We ran PBEsol on Sc2PbSnO6 (R3) and found that its bulk modulus is 147 GPa.
We ran r2SCAN on anatase-type zirconium oxide (I41/amd) and found that its bulk modulus is 186 GPa. When ZrO2 (P21/c) is measured, the bulk modulus is 187 GPa (single crystal, average of single-crystal elastic constants from Brillouin scattering).
We ran r2SCAN+D3(BJ)-ATM on ruthenium diselenide (RuSe2) (P63/mmc) and found that its bulk modulus is 50 GPa.
We ran SevenNet-0+D3(BJ) (machine-learned potential) on MgMnS2 (P-4m2) and found that its bulk modulus is 59 GPa.
We ran PBE on ZnTaO3 (Pm-3m) and found that its bulk modulus is 200 GPa.
We ran PET-OMat-S (machine-learned potential) on Ti5Al3N8 (C2/m) and found that its bulk modulus is 259 GPa.
When ordered GaSb0.25As0.75 (P-43m) is calculated with PET-OMat-S (machine-learned potential), the bulk modulus is 54 GPa.
When ScInN2 (P4/mmm) is calculated with PBEsol, the bulk modulus is 194 GPa.